In the lab, undoped Ba3V2O8 (R-3m) shows an optical gap of 3.57 eV (powder, diffuse reflectance edge). GW (G0W0@r2SCAN) predicts that a hafnium-for-vanadium substitution in gurimite (barium orthovanadate) (1 in 4) has a calculated widest band gap in the vicinity of the Fermi level of 4.075 eV and a calculated energy separation between the highest filled and lowest empty states of 1.852 eV.
hybrid DFT (HSE06) gives a neutral Sb-on-In antisite (site 1 of 5) in In5Al2P4Sb3 (Cm) (42-atom cell) a calculated widest band gap in the vicinity of the Fermi level of 0.222 eV and a calculated energy separation between the highest filled and lowest empty states of 0.222 eV.
BLYP predicts that a platinum-for-tin substitution in Sr2PbO4-type cadmium stannate (1 in 4) has a calculated widest band gap in the vicinity of the Fermi level of 0.227 eV and a calculated energy separation between the highest filled and lowest empty states of 0.227 eV.
PBEsol+D3(BJ) gives SrN$_{6}$ (No. 70) a calculated widest band gap in the vicinity of the Fermi level of 3.735 eV and a calculated energy separation between the highest filled and lowest empty states of 3.735 eV.
DFT-PBEsol gives P substituting for Se in ZnIr2Se4 (I41/amd) (1 in 16) a calculated widest band gap in the vicinity of the Fermi level of 0.402 eV and a calculated energy separation between the highest filled and lowest empty states of 0.000 eV.
DFT (r2SCAN) gives a neutral K vacancy in KLi6TaO6 (R-3m) (56-atom cell) a calculated widest band gap in the vicinity of the Fermi level of 5.107 eV and a calculated energy separation between the highest filled and lowest empty states of 0.000 eV.
In experiments on undoped GaN (zincblende, F-43m), the band gap is 3.3 eV (low temperature). hybrid DFT (HSE06) gives a scandium-for-gallium substitution in zinc blende gallium nitride (No. 216) (1 in 16) a calculated widest band gap in the vicinity of the Fermi level of 3.171 eV and a calculated energy separation between the highest filled and lowest empty states of 3.171 eV.
DFT (r2SCAN) predicts that SrCaCu$_{2}$F$_{8}$ (No. 82) has a calculated widest band gap in the vicinity of the Fermi level of 2.992 eV and a calculated energy separation between the highest filled and lowest empty states of 1.859 eV.
In experiments on undoped Zn3V2O8 (Cmce), the band gap is 2.96 eV (powder, UV-vis absorption edge with integrating sphere). DFT-PBEsol predicts that Sn substituting for V in Zn3V2O8 (Cmce) (1 in 4) (remark: doubtful: the moment doesn't fit the electron count, so bands are partly filled on this k-mesh) has a calculated widest band gap in the vicinity of the Fermi level of 2.577 eV and a calculated energy separation between the highest filled and lowest empty states of 0.000 eV.
As measured, SiC (8H, P63mc) has a band gap of 2.86 eV (indirect, exciton gap). DD-PBE0 predicts that silicon carbide (SiC) (No. 156) has a calculated widest band gap in the vicinity of the Fermi level of 2.728 eV and a calculated energy separation between the highest filled and lowest empty states of 2.728 eV.
hybrid DFT (HSE06) gives As substituting for Se in MgPb2S2Se (I4/mmm) (1 in 5) (remark: doubtful: the cells may be in different spin or electronic states, so their differences needn't come from the stated change) a calculated widest band gap in the vicinity of the Fermi level of 1.389 eV.
DFT-PBEsol predicts that a thallium-for-potassium substitution in Cs$_{2}$KRhCl$_{6}$ (No. 225) (1 in 4) has a calculated widest band gap in the vicinity of the Fermi level of 1.531 eV and a calculated energy separation between the highest filled and lowest empty states of 1.531 eV.
hybrid DFT (HSE06) gives a neutral Zn-on-Mg antisite (site 1 of 2) in Mg2SnZnO4 (Pm) (32-atom cell) a calculated widest band gap in the vicinity of the Fermi level of 2.103 eV and a calculated energy separation between the highest filled and lowest empty states of 2.103 eV.
r2SCAN+D3(BJ) gives HfZr2TiS8 (P3m1) a calculated widest band gap in the vicinity of the Fermi level of 0.658 eV and a calculated energy separation between the highest filled and lowest empty states of 0.658 eV.
TASK gives neutral antisite gallium on the indium sublattice in InGaB$_{2}$N$_{4}$ (No. 121) (72-atom cell) a calculated widest band gap in the vicinity of the Fermi level of 2.996 eV and a calculated energy separation between the highest filled and lowest empty states of 2.996 eV.
HISS predicts that a neutral titanium monovacancy in CaPbTi$_{2}$O$_{6}$ (No. 38) (30-atom cell) has a calculated widest band gap in the vicinity of the Fermi level of 2.193 eV and a calculated energy separation between the highest filled and lowest empty states of 2.193 eV.
hybrid DFT (HSE06) gives an indium-for-scandium substitution in Y$_{2}$Sc$_{2}$GaN$_{5}$ (No. 166) (1 in 6) a calculated widest band gap in the vicinity of the Fermi level of 1.536 eV and a calculated energy separation between the highest filled and lowest empty states of 1.536 eV.
HISS gives a copper-for-platinum substitution (next to 6 S) in a sheet of Pt$_{3}$SeS$_{5}$ (1 in 9) a calculated widest band gap in the vicinity of the Fermi level of 1.085 eV, a calculated energy separation between the highest filled and lowest empty states of 1.000 eV, a total magnetic moment per cell of 1 Bohr magnetons and a maximum spin magnetic moment on a single atom of 0.243 Bohr magnetons.
hybrid DFT (HSE06) gives neutral copper at an interstitial site in KBaVF$_{6}$ (No. 156) (27-atom cell) (remark: doubtful) a calculated widest band gap in the vicinity of the Fermi level of 1.283 eV.
hybrid DFT (HSE06) gives an arsenic-for-tellurium substitution (site 5 of 7) in Mg$_{2}$CdHg$_{4}$Te$_{7}$ (No. 8) (1 in 21) a calculated widest band gap in the vicinity of the Fermi level of 0.552 eV and a calculated energy separation between the highest filled and lowest empty states of 0.000 eV.
hybrid DFT (HSE06) predicts that a neutral tellurium monovacancy in K$_{2}$Cd$_{2}$STe$_{2}$ (No. 12) (28-atom cell) has a calculated widest band gap in the vicinity of the Fermi level of 1.258 eV and a calculated energy separation between the highest filled and lowest empty states of 1.258 eV.
hybrid DFT (HSE06) predicts that BaSrGa$_{4}$O$_{8}$ (No. 44) has a calculated widest band gap in the vicinity of the Fermi level of 4.943 eV and a calculated energy separation between the highest filled and lowest empty states of 4.943 eV.
HSE06+SOC predicts that a neutral bismuth interstitial in CsMnBiCl$_{6}$ (No. 149) (27-atom cell) has a calculated widest band gap in the vicinity of the Fermi level of 1.642 eV, a calculated energy separation between the highest filled and lowest empty states of 1.642 eV, a total magnetic moment per cell of 14.06 Bohr magnetons, a maximum spin magnetic moment on a single atom of 4.556 Bohr magnetons and a maximum absolute m$_{orb}$ over all atomic sites of 0.032 Bohr magnetons.
TASK predicts that CZTS (Cu$_{2}$ZnSnS$_{4}$) (No. 82) has a calculated widest band gap in the vicinity of the Fermi level of 0.879 eV and a calculated energy separation between the highest filled and lowest empty states of 0.879 eV.